Calculations on the (0 0 1) surface plane of rock-salt PbSe in #225 (9.2 Å film) with PBE+SOC (remark: doubtful: the gap is so narrow that the bands may be crossed or inverted) yield a calculated smallest valence-to-conduction band gap at the same k-point of 0.144 eV. Measurements on bulk PbSe (rocksalt, Fm-3m) find a smallest direct gap of 0.29 eV (300 K).
Calculations on the (0001) surface plane of beta-Si3N4 in #176 (4.4 Å film) with PBE0@PBE yield a calculated smallest valence-to-conduction band gap at the same k-point of 3.529 eV. Experimentally, bulk Si3N4 (cubic spinel, Fd-3m) has a band gap of 4.8 eV (powder, soft X-ray absorption and emission spectroscopy).
With revTPSS, we obtain for cubic CsO4Cl a calculated smallest valence-to-conduction band gap at the same k-point of 6.106 eV.
Calculations on the (0 0 1) surface plane of Ta2O5 in #12 (13.8 Å film) with GGA-PBE yield a calculated smallest valence-to-conduction band gap at the same k-point of 2.360 eV. Experiment gives bulk Ta2O5 (Amm2) a band gap of 4.0 eV (powder, diffuse reflectance).
Calculations on the (0 1 0) surface plane of AlNa3GeSe in #46 (6.9 Å film) with HSE06@PBE yield a calculated smallest valence-to-conduction band gap at the same k-point of 1.259 eV.
With HSE, we obtain for HgCdSe2 in #156 a calculated smallest valence-to-conduction band gap at the same k-point of 0.622 eV.
With PW91, we obtain for the (1 0 0) surface plane of CdTl2GeTe4 in #121 (4.2 Å film) a calculated smallest valence-to-conduction band gap at the same k-point of 0.807 eV.
Calculations on the (1 1 1) surface plane of vacancy-ordered double perovskite SnCs2Br6 in #225 (12.5 Å film) with HSE06@PBE yield a calculated smallest valence-to-conduction band gap at the same k-point of 2.635 eV.